| compound | symmetry | system | theory | remark | result | measured |
|---|---|---|---|---|---|---|
| Co2(SeO3)F2 | Pnma | - | r2SCAN+U | - | bulk modulus K 81 GPa | - |
| Cu2ZnSiTeS3 | Cm | temperature: 300, mass of: Si, mass: 72.6 | Boltzmann equation in r2SCAN, with Si's mass set to 72.6 | - | Tr(κ_ph)/3 at room temperature from the phonon Boltzmann equation at the r2SCAN level, with one atomic species assigned a different mass 6.10 W/(m·K); phonon thermal conductivity κ_ph in the highest-κ direction at room temperature, from the Boltzmann equation with r2SCAN and a modified mass for one element 7.15 W/(m·K); minimum over directions of the lattice thermal conductivity κ_l at room temperature from r2SCAN Boltzmann transport with mass substitution on one element 5.36 W/(m·K); ratio of maximum to minimum directional lattice thermal conductivity at room temperature from the Boltzmann transport equation with r2SCAN and an altered atomic mass for one element 1.33; κ_lat (avg., isotopically pure, 300 K, r2SCAN-BTE, mass of one element modified) 6.18 W/(m·K); average phonon linewidth-to-frequency ratio at room temperature from the r2SCAN Boltzmann transport equation with the mass of one element modified 2.85 % | - |
| MgHgZn2S4 | I-42m | - | DFT (r2SCAN) | - | D_calc 4.62 g/cm3; decomposition energy (negative if stable) 30 meV atom⁻¹; crystal binding energy relative to isolated atoms 3.04 eV atom⁻¹ | - |
| AcGaN | R-3m | - | r2SCAN+rVV10 | - | highest zone-centre vibrational wavenumber excluding the longitudinal-optical (LO) shift 475 cm⁻¹ | - |
| BaPd2Bi | Pmmn | - | DFT (r2SCAN) | - | ΔH_f -0.67 eV atom⁻¹ | - |
| La3Al2O7(001) surface | I4/mmm | - | DFT (r2SCAN) | - | work function Φ 2.81 eV | - |
| BaPd3As | Imma | - | DFT (r2SCAN) | - | product λ⟨ω²⟩ of EPC constant and mean square phonon frequency in r2SCAN, with any SOC correction 45 meV²; logarithmic average phonon frequency ω_log in r2SCAN, including any spin-orbit correction 9.8 meV | - |
| Hf6Ni16Ge7 | Fm-3m | - | r2SCAN, for the best-conducting or the mean polarisation | above a zero of ε1 at 1.53 eV that is too damped to count | first plasmon energy E_p (best-conducting or mean polarisation) 19.06 eV | - |
| Mg2Ge3O8 | C2/m | - | DFT (r2SCAN) | - | theoretical E_gap 4.16 eV | - |
| Gd3InO6 | R-3 | - | Boltzmann equation in r2SCAN | - | off-diagonal share of the lattice thermal conductivity at room temperature from r2SCAN Boltzmann transport 4.21 %; mode-averaged phonon linewidth normalized by frequency at room temperature with the r2SCAN meta-GGA 1.7 % | - |
| Ca7Ge3N2(100) surface | Cmmm | - | DFT (r2SCAN) | - | E_surf 0.64 J/m^2 | - |
| Heusler Fe2MnSi | - | - | r2SCAN+DMFT at 600 K with a fixed double counting, paramagnetic, with an assumed rate for phonons | - | electrical resistivity at 600 K from dynamical mean-field theory 193 μΩ-cm; S(600 K) from paramagnetic DMFT -30 μV K⁻¹ | - |
| HgCd2S3 | Cc | - | derived from AMSET without the carriers' screening of phonons (r2SCAN's bands fitted to HSE06's, with spin-orbit coupling), and from the phonons' Boltzmann equation (r2SCAN+rVV10) | - | figure of merit zT at room temperature and optimal hole doping, with κ_l from first principles 0.2295 | - |
| MgV4Se8 | F-43m | - | time-dependent r2SCAN | - | energy loss at the strongest EEL peak by time-dependent density functional theory 19.9 eV | - |
| AlB2 | P6/mmm | - | DFT (r2SCAN) | - | reflectance difference between polarizations at 633 nm 32 points | - |
| scheelite-type YVO4 | - | - | hybrid DFT (HSE06) | - | theoretical E_gap 4.40 eV | YVO4 (zircon, I41/amd): band gap = 3.8 eV (single crystal, optical absorption and reflectance) |
| Mg2CdSe3 | Cmc21 | - | r2SCAN, of the electrons alone, at long wavelengths | - | refractive index 2.190; linear birefringence 0.023 | - |
| chalcopyrite CuInTe2 | - | - | Boltzmann equation in r2SCAN+rVV10 | - | off-diagonal share of the lattice thermal conductivity at room temperature from r2SCAN Boltzmann transport 1.80 %; κ_ph anisotropy ratio (max/min, 300 K, r2SCAN-BTE) 1.02; r2SCAN BTE phonon thermal conductivity κ_ph in the direction of poorest heat conduction at room temperature 8.04 W/(m·K); mean relative spectral width of the phonon modes at room temperature from Boltzmann transport theory at the r²SCAN level 1.42 %; BTE-calculated mean phonon thermal conductivity κ_ph at room temperature using the r²SCAN functional 8.15 W/(m·K) | thermal conductivity = 4.9 W/(m K) (chalcopyrite, 300 K) |
| beta-Ba2TiO4 | - | - | G₀W₀@r2SCAN, with spin-orbit coupling where it matters, averaged at 300 K, over all directions | - | ⟨m_e*⟩ (G₀W₀) 0.54 mₑ | - |
| ScHf6N | C2/c | - | DFT (r2SCAN) | - | ΔH_f -0.52 eV atom⁻¹ | - |
| Lu3Os | Pnma | - | anisotropic Eliashberg theory in r2SCAN | - | superconducting transition temperature from anisotropic Eliashberg theory with the r2SCAN functional 0.0 K | - |
| CaLaGa2 | Amm2 | - | anisotropic Eliashberg theory in r2SCAN | - | anisotropic Migdal–Eliashberg critical temperature T_c (r²SCAN, SOC-corrected where applicable) 1.0 K | - |
| monoclinic Li2ZrO3 | C2/c | - | PBE0 | without LO-TO splitting | highest phonon wavenumber at q = 0 (without LO–TO splitting) 749 cm⁻¹ | - |
| MgMnF6 | R-3 | - | r2SCAN+U | - | shear modulus 38 GPa; Young's modulus 82 GPa | - |
| U2Ir3Ga | P63/mmc | - | Meep, on r2SCAN | - | extinction ratio of the wire grid at 248 nm 29.4 dB; pass-axis transmittance of the wire grid at 248 nm 48 % | - |
| CdZn3S4 | P-43m | - | r2SCAN+rVV10 | - | ΔH_f -0.91 eV atom⁻¹ | - |
| CaSe | F-43m | - | DD-RSH-CAM with spin-orbit coupling | - | theoretical E_gap 5.10 eV | CaSe (NaCl structure, Fm-3m): band gap = 3.85 eV (2 K, indirect, X-Gamma) |
| Cs6ReAs4 | P63mc | - | r2SCAN+rVV10 | - | ratio of the second-largest to the largest principal plasma energy 0.49; integrated solar absorptance A_sol of an optically flat surface 76 %; light transmittance τ_v of a layer of thickness 10 nm under daylight illumination 67 %; LSPR quality factor −ε′/ε″ (λ = 633 nm) 0.00; spectral reflectance at 633 nm 16 %; reflectance difference between polarizations at 633 nm 4 points | - |
| Sc6Se5S | C2/m | - | DFT (r2SCAN) | - | bulk modulus K 84 GPa | - |
| Ti11O18 | P1 | - | DFT (r2SCAN) | - | V/N 10.5 Å³ per atom | - |
| LaAg4Ga2 | Cmmm | - | DFT (r2SCAN) | - | bulk modulus K 86 GPa | - |
| VPd6Al | Fm-3m | - | DFT (r2SCAN) | - | maximum local magnetic moment 1.66 Bohr magnetons; magnetization 0.00 T; absolute spin polarisation at the Fermi level 0.00 %; energy of the lowest non-ferromagnetic order relative to the ferromagnetic state -23 meV per magnetic atom | - |